At the DFT-r2SCAN level, Ba6VSiO10 (I-42m) shows a largest spin moment on one atom of 0.887 μB.
In experiments on unstrained CuRh2O4 (tetragonally distorted spinel, I41/amd), the ordered moment is 0.56 μB (powder, for Cu, 4 K, neutron scattering). According to revPBE, cubic spinel CuRh2O4 (+0.5% biaxial strain in the (001) plane) has a largest spin moment on one atom of 0.001 μB.
As measured, unstrained CrF2 (P21/c) has an ordered moment of 3.96 μB (for Cr, 4.2 K). According to r2SCAN+rVV10, CrF2 (chromium difluoride) (P21/c) (+1.2% biaxial strain in the (100) plane) has a largest spin moment on one atom of 3.097 μB, an energy relative to the unstrained cell of 0.990 meV/atom and a mean in-plane stress, positive in tension of 1.039 GPa.
According to PBE+U, RbMn2O3 (R-3m) has a largest spin moment on one atom of 4.600 μB.
According to DFT-r2SCAN, Sr4TiCr6O16 (I-43m) has a largest spin moment on one atom of 2.650 μB.
According to DFT-r2SCAN, KMnCu2F7 (C2/m) has a largest spin moment on one atom of 4.320 μB.
At the DFT-r2SCAN level, Cs2RbNiF5 (P4/mbm) shows a largest spin moment on one atom of 1.720 μB.
At the PBE+U level, CdMnFe4O8 (F-43m) shows a largest spin moment on one atom of 4.510 μB.
At the DFT-PBE level, LuNi4As2 (P42/mnm) shows a largest spin moment on one atom of 0.000 μB.
At the DFT-r2SCAN level, BaCoP2O7 (P-1) shows a largest spin moment on one atom of 2.710 μB.
When unstrained BaFe2P2O8 (R-3) is measured, the ordered moment is 5 μB (for Fe, powder neutron diffraction). At the DFT-PBE level, BaFe2P2O8 (P-1) (+2.4% uniaxial strain along [010], other dimensions held) shows a largest spin moment on one atom of 3.583 μB, an energy relative to the unstrained cell of 3.176 meV/atom and a uniaxial stress, positive in tension of 3.671 GPa.
At the DFT (LDA) level, KNaNiF4 (Fmm2) shows a largest spin moment on one atom of 1.523 μB.
At the DFT (LDA) level, MgCd2CoO4 (P3m1) (remark: not the ground state) shows a largest spin moment on one atom of 2.585 μB.
According to PBE+U, Ba2Cu2CrO5 (Immm) has a largest spin moment on one atom of 3.440 μB.
According to DFT (LDA), MnV2O6 (manganese metavanadate) (C2/m) (at 16 GPa) has a largest spin moment on one atom of 3.646 μB.
According to DFT-HSE06, KNaMnF4 (Amm2) has a largest spin moment on one atom of 4.187 μB.
According to DFT-PBE, WCoAs8 (P-31c) has a largest spin moment on one atom of 0.000 μB.
According to DFT (LDA), a nanosheet of H2FeO2 (+0.5% biaxial strain in its plane) has a largest spin moment on one atom of 3.586 μB.
According to mBJ, MnGaTe2I (P2/m) has a largest spin moment on one atom of 4.223 μB.
In the lab, unstrained CuMnSb (cubic half-Heusler, F-43m) shows an ordered moment of 3.95 μB (for Mn). At the DFT-PBE level, CuMnSb (I-4m2) (+1% biaxial strain in the (100) plane) shows a largest spin moment on one atom of 3.934 μB, an energy relative to the unstrained cell of 1.548 meV/atom and a mean in-plane stress, positive in tension of 1.291 GPa.
At the DFT-PBEsol level, Pr2ZnTiO6 (Fm-3m) shows a largest spin moment on one atom of 1.971 μB.
At the DFT-r2SCAN level, Ca2Cr2O5 (Pbam) (+2% biaxial strain in the (001) plane) (remark: not the ground state) shows a largest spin moment on one atom of 2.304 μB and a mean in-plane stress, positive in tension of 3.831 GPa.
According to DFT-HSE06, Sr3ZrOsO7 (I4mm) (remark: doubtful) has a largest spin moment on one atom of 0.461 μB.
According to PBE+U, Rb2NaMnF6 (I4/mmm) has a largest spin moment on one atom of 3.810 μB.
At the SCAN level, calcite-type vanadium borate (R-3c) (+0.5% biaxial strain in the (0001) plane) shows a largest spin moment on one atom of 1.901 μB.
According to DFT-r2SCAN, Mn2Sb2Sn4O13 (Imm2) has a largest spin moment on one atom of 2.920 μB.
According to PBE+U, Zn2MnP2O9 (I4cm) has a largest spin moment on one atom of 3.620 μB.
At the PBE+U level, Ni4W3MoO16 (C2) shows a largest spin moment on one atom of 1.800 μB.
According to DFT-r2SCAN, KVSiO4 (P63) has a largest spin moment on one atom of 1.820 μB.
At the DFT-PBE level, TaCrCo2B2 (P-62m) shows a largest spin moment on one atom of 0.960 μB.
At the DFT-PBE level, LuV4Fe4Al4 (I4/mmm) shows a largest spin moment on one atom of 1.480 μB.
According to DFT-r2SCAN, Cs2Li2CrO4 (P-1) has a largest spin moment on one atom of 1.850 μB.